stishovite (SiO₂) (space group P4₂/mnm); DFT (r2SCAN) (remark: doubtful: it includes the strain energy of another functional's geometry); E_form -2.92 eV per atom; vs measured: formation enthalpy -874.4 kJ/mol (stishovite, 298 K)
SnSi₂CGe₂ (space group P3m1), As_Ge center (3-fold site), -2% biaxial strain in the (0001) plane (indexed on the ordered cell), 1 in 8; DFT (r2SCAN) (remark: doubtful); net spin magnetic moment per cell 0.333 μB; maximum site-projected spin moment 0.020 μB
NbMoN₂ (niobium molybdenum nitride) (space group P6̄m2), (112̄0)-oriented surface, 5.9 Å thick layer; DFT-PBEsol; surface energy 2.03 J/m^2
AuCu₅ intermetallic, (001)-oriented slab, t_film ≈ 13 Å, surface ∥ parent {111}_cubic; DFT (r2SCAN); work function 4.78 eV
GaIn₃Te₂Se₂(100) surface (space group C2), 4.1 Å thick layer; hybrid DFT (HSE06); calculated band gap 2.08 eV
MoWS₃Se (space group Cm), atomically thin sheet, 2L; PBE+D3(BJ) (remark: doubtful); ionisation energy 5.62 eV
Zn₂SiO₄ (space group Pbam); DFT-PBEsol; mean atomic volume 9.2 A^3/atom; vs measured: Zn2SiO4 (R-3): volume 12.46 Å³/atom (diffraction)
Mo₃Se₅Te (space group Cm); r2SCAN+D3(BJ); mean atomic volume 21.4 A^3/atom
BeLiBO₃ (space group P1̄); DFT-PBEsol; calculated band gap 6.12 eV
LiRh₂Si₂ (lithium rhodium silicide) (space group P4/mbm), Ge_Si center, on 1 of 12 sublattice sites; DFT (LDA); D(E) averaged from about 0.4 eV below to about 0.4 eV above EF 0.263 states/eV per atom
Si, neutral Va_Si center, 54-site supercell; DFT-PBEsol (remark: doubtful); net spin magnetic moment per cell 0.248 μB; maximum site-projected spin moment 0.015 μB
Mn₂CdSi (manganese cadmium silicide) (space group P4/mmm); RPBE; calculated band gap 0.00 eV
Sb₄Se₃Te₂S (space group Pm); DFT (LDA); highest phonon frequency at q = 0 for the cell used in the calculation 221.0 cm-1; energy of mixing ΔE_mix (reference states: Sb₄Se₃Te₃ and Sb₄Se₃S₃, both in space group P2/m) 19.43 meV atom⁻¹
Sn3GeSi2N8 (space group Pm); HSE06@PBE; calculated band gap 2.41 eV
Sn₃PtSe₈ (tin platinum selenide) (space group P3̄m1), neutral Snᵢ center, 36-atom cell, chemical potentials of the pure elements; r2SCAN+rVV10; energy of formation 0.56 eV
SnSi2Ge3 (space group P3m1), Ga substituting for Si (site 2 of 2), 1 in 8; vdW-DF2 (remark: doubtful: it includes the strain energy of another functional's geometry); substitution energy -0.29 eV
InGa₃O₆ (indium gallium oxide) (space group Cm), N_O center (site 1 of 6), 5.56% N doping; DFT-PBEsol; a 11.37 Å; b lattice parameter 3.165 Å; unit-cell edge length c 6.684 Å; average bond length at the dopant site (3 nearest neighbors) 1.895 Å; ΔV/V (per-atom volumes) -1.396 %
Ta2NbCN2 (space group Amm2), (010) surface, 18.2 Å film; DFT (LDA); D(E) averaged from about 0.2 eV below to about 0.2 eV above EF 0.395 states/eV per atom
Fe₂ThCSi (space group Cmcm), neutral Th_Fe center, 30-atom cell, chemical potentials of the pure elements; DFT (r2SCAN) (remark: doubtful: it includes the strain energy of another functional's geometry); energy of formation 3.55 eV
AlF3 (space group Pm-3m), neutral F vacancy, 32-atom cell, Al-rich; PBEsol+D3(BJ) (remark: doubtful: it includes the strain energy of another functional's geometry); energy of formation 2.19 eV
TiSiO₄ (space group I4₁md); DFT (r2SCAN) (remark: doubtful: the cell and its end members may not have kept one structure); energy of mixing ΔE_mix (reference states: TiO₂ and SiO₂, both in space group P42/mnm) 86.30 meV atom⁻¹
YNi2B2C (space group I4/mmm), (100) surface, 7.0 Å film; DFT-PBEsol; average nearest-neighbor distance 1.822 Å; distance between the top and bottom atomic planes of the slab 5.471 Å; shortest interatomic distance 1.458 Å
NiGa2S4 (space group C2/m), neutral Ga vacancy, 28-atom cell, from the pure elements; DFT (LDA) (remark: doubtful: it includes the strain energy of another functional's geometry); energy of formation 2.34 eV
Mo₂Se₃S, atomically thin sheet; DFT-PBE (remark: doubtful: it includes the strain energy of another functional's geometry); E_form -0.71 eV per atom